Computed values

| compound | symmetry | method | band gap calculated with the GLLB-SC functional [eV] | experiment |
|---|---|---|---|---|
| Rb2Cu2HfTe4 | P42/mcm | GLLB-SC | 2.52 | - |
| MgZn₃O₄ | Pmn2₁ | GLLB-SC | 3.43 | Mg0.25Zn0.75O (alloy, wurtzite, P63mc): band gap = 3.8 eV (film, 300 K, optical absorption) |